Simulation summary

| compound | symmetry | method | volume [Å3/atom] | experiment |
|---|---|---|---|---|
| Ru₃Sn₂S₂ | No. 166 | r2SCAN | 17.6 | - |
| Ag2GeS3 | Cc | HSE06 | 22.6 | Ag2GeS3 (Cmc21): volume = 22.06 Å³/atom (diffraction) |